Calculated properties

Hg1 S6 Ta3 (P-62m, No. 189), no spin
functional: r2SCAN meta-GGA
average volume per atom: 22.6 A^3/atom

LuTeF7 (P4212)
functional: r2SCAN+D4
average volume per atom: 13.7 A^3/atom

I6 Mg2 Pb1 (P-31m, No. 162)
functional: HSE06+D3
average volume per atom: 35.6 A^3/atom

I3 Si1 (R-3, No. 148)
functional: rev-vdW-DF2
average volume per atom: 40.7 A^3/atom
lab value: volume 40.90 Å³/atom (173 K, diffraction)